Computed values

GaBiN₂ in P4/mmm by PET-MAD-S 1.6 (machine-learned potential) -> heat of formation 0.67 eV atom⁻¹
Nb₂Te₅ in Cmmm by PBEsol -> heat of formation -0.03 eV atom⁻¹
Nb5As6 in P63/mcm by PBE (remark: doubtful: it includes the strain energy of another functional's geometry) -> heat of formation -0.36 eV atom⁻¹
NbTaCN in Pmm2 by PBE -> heat of formation -0.72 eV atom⁻¹
Ni₆CoMn in P4/mmm by r2SCAN (remark: doubtful: it includes the strain energy of another functional's geometry) -> heat of formation -0.10 eV atom⁻¹
Zn₇MgS₆Se₂ in P3m1 by PBEsol -> heat of formation -0.84 eV atom⁻¹
Cd₅SSe₂Te₂ in R3m by optB88-vdW -> heat of formation -0.53 eV atom⁻¹
AlRh in R-3m by PET-OMat-S (machine-learned potential) -> heat of formation -0.73 eV atom⁻¹ [observed: AlRh (Pm-3m): formation enthalpy -212.7 kJ/mol (powder, direct synthesis calorimetry)]